{"formula": "TaZrS4", "sg": "P2/m", "xc": "DFT (PBEsol)", "computed bandgap energy [eV]": 0.00}
{"formula": "rock-salt TiC", "case": "(110) facet, 7.6 Å film", "xc": "DFT (PBE)", "computed bandgap energy [eV]": 0.00}
{"formula": "MoSeTe", "sg": "R3m", "case": "sheet, 3 layers", "xc": "HSE06@PBE", "computed bandgap energy [eV]": 0.56}
{"formula": "As2Se3", "sg": "C2/m", "xc": "HSE06@PBE", "computed bandgap energy [eV]": 0.94, "observed": "As2Se3 (amorphous): optical gap 1.77 eV"}
{"formula": "hexagonal-diamond Ge", "sg": "P63/mmc", "case": "(11-20) facet, 4.0 Å film, hydrogen-capped", "xc": "HSE06 hybrid DFT", "computed bandgap energy [eV]": 3.49}
{"formula": "wurtzite SiGe", "sg": "P63mc", "xc": "HSEsol", "computed bandgap energy [eV]": 0.90, "observed": "Si0.5Ge0.5 (alloy, amorphous): optical gap 1.45 eV (film, hydrogenated a-Si,Ge:H, about 50 at.% Ge, glow discharge, Tauc plot)"}
{"formula": "GaS", "sg": "R-3m", "case": "2D slab, 3 layers", "xc": "PBE+D3(BJ)", "computed bandgap energy [eV]": 1.86, "observed": "GaS (3-layer polytype, R-3m): band gap 2.55 eV (film, room-temperature photoluminescence)"}
{"formula": "GeSb2Te4", "sg": "R3m", "xc": "r2SCAN meta-GGA", "computed bandgap energy [eV]": 0.27}
{"formula": "α-AgGaO2", "sg": "R-3m", "case": "(11-20) surface, 9.0 Å film", "xc": "HSE06@PBE", "computed bandgap energy [eV]": 1.94, "observed": "bulk AgGaO2 (R-3m): optical gap 2.4 eV (powder, optical onset)"}
{"formula": "Y2ScGaN4", "sg": "Cm", "xc": "DFT (PBEsol)", "computed bandgap energy [eV]": 0.69}
{"formula": "4H-ZnS", "sg": "P63mc", "xc": "HSE06@PBE", "computed bandgap energy [eV]": 3.18, "observed": "band gap 3.85 eV (4H)"}
{"formula": "Al4As3P", "sg": "P-43m", "xc": "HSE06@PBE", "computed bandgap energy [eV]": 2.04}
{"formula": "SrZrO3", "sg": "Imma", "xc": "PBE0@PBE", "computed bandgap energy [eV]": 6.24}
{"formula": "ScTlS2", "sg": "P63/mmc", "xc": "HSE06 hybrid DFT", "computed bandgap energy [eV]": 1.47, "observed": "band gap 1.51 eV (optical)"}
{"formula": "CaHfO2Te", "sg": "I4mm", "case": "(100) facet, 7.6 Å film", "xc": "HSEsol", "computed bandgap energy [eV]": 1.80}
{"formula": "Hf2ZrCN2", "sg": "Imm2", "xc": "DFT (PBEsol)", "computed bandgap energy [eV]": 0.00}